Calculated properties

crystal; space group; case; expt.; method; result
LuAlO3; R32; -; LuAlO3 (orthorhombic, Pnma): static permittivity = 12 (film, accumulation capacitance); DFT (LDA); static permittivity 15.1
cubic perovskite SrNbO3; Pm-3m; -1.5% biaxial strain in the (001) plane; unstrained SrNbO3 (Pnma): volume = 13.07 Å³/atom (diffraction); DFT-PBE; volume 13.1 Å³/atom